{"compound": "zircon-type lutetium vanadate", "space_group": "I4_1/amd", "system": "Cd substituting for Lu (Cd_Lu), site fraction 1/8", "expt.": "undoped LuVO4 (I41/amd): band gap = 3.79 eV (normal-incidence reflectance maximum)", "method": "DD-r²SCANH", "remark": "doubtful: the k-mesh, or the interpolation on it, may be too coarse", "computed widest DOS gap near the Fermi level E_F [eV]": 4.540, "computed energy of the lowest unoccupied state relative to the highest occupied state [eV]": 0.480}
{"compound": "SbSnTe3", "space_group": "P2_1/m", "system": "Si substituting for Sb (Si_Sb), site fraction 1/8", "method": "r²SCAN+rVV10", "near-Fermi-level density of states (DOS, window half-width ≈ 0.4 eV) [states/eV per atom]": 0.397}
{"compound": "Ca4Zn3", "space_group": "Fmmm", "method": "GAM", "near-Fermi-level density of states (DOS, window half-width ≈ 0.4 eV) [states/eV per atom]": 0.666}
{"compound": "YMnSiN", "system": "(100) film, about 7 Å thick (on the ordered crystal's own axes)", "method": "r2SCAN meta-GGA", "near-Fermi-level density of states (DOS, window half-width ≈ 0.2 eV) [states/eV per atom]": 0.302, "spin polarization near the Fermi level [%]": -3.27, "largest local magnetic moment (spin contribution) [μ_B]": 3.155}
{"compound": "O7Si2TiY", "space_group": "C2", "method": "PBEsol+DMFT", "maximum long-time d-shell magnetic moment in the paramagnetic phase [μ_B]": 0.982, "max. d-shell μ_inst [μ_B]": 1.307}
{"compound": "N4Nb7Ta", "space_group": "P3m1", "system": "O substituting for N (O_N) (site 2 of 4), site fraction 1/16", "method": "r2SCAN meta-GGA", "lattice constant a [Å]": 3.112, "cell length c [Å]": 19.52, "average bond length at the dopant site (6 nearest neighbors) [Å]": 2.231, "relative change in volume per atom [%]": -0.102}
{"compound": "rhombohedral germanium monotelluride", "system": "Pb substituting for Ge (Pb_Ge), site fraction 1/27", "expt.": "undoped GeTe (distorted rock salt, R3m): band gap = 0.6 eV", "method": "HSE06 hybrid DFT", "computed widest DOS gap near the Fermi level E_F [eV]": 0.896, "computed energy of the lowest unoccupied state relative to the highest occupied state [eV]": 0.896}
{"compound": "CaCuF5", "space_group": "C2/c", "method": "DFT (PBEsol)", "remark": "not the ground state", "near-Fermi-level density of states (DOS, window half-width ≈ 0.4 eV) [states/eV per atom]": 0.297, "spin polarization near the Fermi level [%]": 52.39, "largest local magnetic moment (spin contribution) [μ_B]": 0.630}
{"compound": "Au2Nb3", "space_group": "I4/mmm", "system": "Si substituting for Nb (Si_Nb) (next to 5 Au and 9 Nb), 16.7% Si-doped", "method": "DFT (PBEsol)", "near-Fermi-level density of states (DOS, window half-width ≈ 0.4 eV) [states/eV per atom]": 0.723}
{"compound": "Pd4Te", "space_group": "P-42_1c", "system": "(1 1 0) face, 15.2 Å thick", "method": "HISS", "work function [eV]": 5.04}
{"compound": "IrRu2", "space_group": "P-3m1", "system": "(10-10) face, 9.4 Å thick", "method": "r2SCAN meta-GGA", "near-Fermi-level density of states (DOS, window half-width ≈ 0.2 eV) [states/eV per atom]": 1.284}
{"compound": "C6CuFeK2N6", "space_group": "P-1", "method": "DD-RSH-CAM", "remark": "doubtful", "computed widest DOS gap near the Fermi level E_F [eV]": 7.395}
{"compound": "aluminium monoselenide (AlSe)", "space_group": "Cmcm", "method": "r²SCAN+D3(BJ)", "atomic volume [Å³/atom]": 24.9}
{"compound": "Ag2SeTe3Y2", "space_group": "P-3m1", "method": "HSE06 hybrid DFT", "ΔE_mix vs. P-3m1 YAgSe2 and P-3m1 YAgTe2 [meV per atom]": 9.966}
{"compound": "BaMg6Ag4", "space_group": "P-6m2", "system": "neutral Ag-on-Mg antisite (12-fold site), 33-atom cell", "method": "DFT (PBEsol)", "near-Fermi-level density of states (DOS, window half-width ≈ 0.4 eV) [states/eV per atom]": 0.527}
{"compound": "Fe", "space_group": "Fm-3m", "expt.": "Fe (Im-3m): saturation moment per atom = 2.22 μB (ground state)", "method": "r2SCAN meta-GGA", "remark": "doubtful", "magnetization M [μB/atom]": 2.61}
{"compound": "PdAl2", "space_group": "Fm-3m", "system": "(110) surface, 10.4 Å film", "method": "rMGGAC", "work function [eV]": 4.47}
{"compound": "Ta2RuPt", "space_group": "I4/mmm", "system": "(100) surface, 8.1 Å film", "method": "DFT (PBEsol)", "work function [eV]": 4.67}
{"compound": "GeMgPdPt", "space_group": "F-43m", "system": "(1 1 0) face, 4.4 Å thick", "method": "r²SCAN+rVV10", "remark": "doubtful: it includes the strain energy of another functional's geometry", "specific surface energy [J m-2]": 1.03}
{"compound": "CuPd3", "system": "(0001) film, thickness ≈ 9 Å, Mn substituted for the outermost Cu", "method": "r2SCAN meta-GGA", "work function [eV]": 4.87}
{"compound": "FeNi5Pd2", "space_group": "I4/mmm", "method": "MACE-MPA-0 (machine-learned potential)", "lowest zone-centre optic mode frequency (negative when imaginary) [cm-1]": 119.9}
{"compound": "Ir2Sn3Ti3", "space_group": "P-62m", "system": "Hf substituting for Ti (Hf_Ti), site fraction 1/9", "method": "r2SCAN meta-GGA", "lattice constant a [Å]": 7.446, "cell length c [Å]": 3.007, "average bond length at the dopant site (12 nearest neighbors) [Å]": 2.944, "relative change in volume per atom [%]": 1.330}
{"compound": "Bi2GaHf6", "space_group": "P-62m", "system": "(10-10) face, 19.7 Å thick", "method": "HSE12s", "work function [eV]": 3.79}
{"compound": "CoSi2Ti2", "space_group": "P4/mbm", "system": "(1 0 0) face, 5.9 Å thick", "method": "r2SCAN meta-GGA", "average distance from each atom to its closest neighbor [Å]": 2.393, "distance between the top and bottom atomic planes of the slab [Å]": 4.983, "shortest interatomic distance [Å]": 2.248}